Simulation summary

Q: What does r²SCAN give for the (010) surface of AgAlS2 (Pna21) (11.8 Å film)?
A: The theoretical band gap is 2.62 eV.
When bulk AgAlS2 (I-42d) is measured, the band gap is 3.19 eV (single crystal, 300 K, thermoreflectance).

Task: estimate the DFT-LDA result for Nb2Pt3S8Se2 (P-3m1).
Answer: near-Fermi-level density of states (DOS, window half-width ≈ 0.4 eV) 0.339 states/eV per atom

Task: estimate the GGA-PBEsol result for a neutral Y vacancy in a sheet of yttrium iodide (supercell of 32 atoms) (remark: doubtful).
Answer: work function φ 5.82 eV

Task: estimate the CAM-B3LYP result for Sr3Ca3SnSi2 (P-62c) (remark: doubtful: it includes the strain energy of another functional's geometry).
Answer: ΔE_mix vs. P-62m SrCaSn and P-62m SrCaSi -1.639 meV atom⁻¹

Q: What does HSE give for the Mo2CoNiSi2(11-20) surface (R3m, No. 160) (3.9 Å thick film)?
A: The near-Fermi-level density of states (DOS, window half-width ≈ 0.2 eV) is 0.512 states/eV per atom.

Q: What does HSE give for ordered In0.5Ga0.5AlO3 (C2/c, No. 15)?
A: The volume per atom is 11.6 Å^3/atom.

Q: What does r2SCAN+D3(BJ) give for a neutral Sn vacancy (4-fold site) in Sn2In3AuS8 (R3m, No. 160) (supercell of 28 atoms)?
A: The near-Fermi-level density of states (DOS, window half-width ≈ 0.4 eV) is 0.225 states/eV per atom.

Task: estimate the rVV10 result for a Ga-for-Ge substitution (next to 1 S) in ordered GeS0.5Te0.5 (Pmc21, No. 26) (substituted fraction x = 1/16).
Answer: substitution energy E_sub 0.08 eV

Q: What does r2SCAN+SOC give for ordered La3In0.75Ga0.25 (P4/mmm, No. 123)?
A: The near-Fermi-level density of states (DOS, window half-width ≈ 0.4 eV) is 1.172 states/eV per atom.

Q: What does SG4 give for the Ag2BiSbSe4(1 1 0) surface (Imma, No. 74) (11.4 Å thick film)?
A: The theoretical minimum direct energy gap is 1.023 eV.

Q: What does TM give for the (010) surface of CsRbTlSb (Imm2) (9.3 Å film) (remark: doubtful: it includes the strain energy of another functional's geometry)?
A: The surface energy per unit area is 0.29 J m⁻².

Q: What does GGA-PBEsol give for the SrPtZn(11-20) surface (P63/mmc, No. 194) (8.7 Å thick film)?
A: The work function φ is 3.28 eV.

Task: estimate the GGA-PBEsol result for a (001) thin film of Fe5Ni6Ge (film thickness ~10 Å, plane indexed on the ordered lattice, Mn replacing the outermost Fe atoms).
Answer: work function φ 4.46 eV

Q: What does HSE give for Y3NiGa3Sn2 (P-62m, No. 189)?
A: The theoretical band gap is 0.00 eV.

Task: estimate the vdW-DF-C09 result for a two-dimensional crystal of MgMoF6 (C2/m, No. 12) (1-layer).
Answer: formation enthalpy -2.81 eV per atom

Task: estimate the GGA-PBEsol result for a (001) thin film of Fe5Co6Al (approximately 12 Å thick, {110} in cubic notation, with nickel replacing the outermost cobalt).
Answer: theoretical band gap 0.00 eV

Task: estimate the HSE result for a Sb-for-Si substitution (site 3 of 10) in Si5C (Cm, No. 8) (substituted fraction x = 1/30) (remark: doubtful: it includes the strain energy of another functional's geometry).
Answer: substitution energy E_sub 1.82 eV

Task: estimate the r²SCAN result for a Co-for-Ir substitution in BaIr2RhGa4 (R-3m, No. 166) (substituted fraction x = 1/8).
Answer: substitution energy E_sub 1.17 eV

Q: What does r²SCAN give for a neutral Te vacancy (next to 2 Nb and 1 Re) in NbReS2Te2 (Imm2, No. 44) (supercell of 36 atoms)?
A: The near-Fermi-level density of states (DOS, window half-width ≈ 0.4 eV) is 0.492 states/eV per atom.

Q: What does GGA-PBEsol give for the (11-20) surface of NaBeP (P63/mmc) (3.7 Å film)?
A: The surface energy per unit area is 0.92 J m⁻².

Q: What does r²SCAN give for a two-dimensional crystal of HfPtSe3Te (Cm, No. 8) (1-layer) (remark: doubtful)?
A: The electron affinity is 4.68 eV.

Q: What does PBEsol+DMFT give for an Ir-for-Pd substitution in pyrite-type palladium pernitride (substituted fraction x = 1/16)?
A: The maximum long-time d-shell magnetic moment in the paramagnetic phase is 0.034 Bohr magnetons and the largest unscreened (instantaneous) d-shell local moment is 0.980 Bohr magnetons.

Q: What does vdW-DF give for a N-for-P substitution (6-fold site) in tungsten diphosphide (C2/m, No. 12) (substituted fraction x = 1/24)?
A: The near-Fermi-level density of states (DOS, window half-width ≈ 0.4 eV) is 0.344 states/eV per atom.

Q: What does r²SCAN give for the (11-20) surface of Ti2GaN (R3m) (5.9 Å film)?
A: The work function φ is 3.28 eV.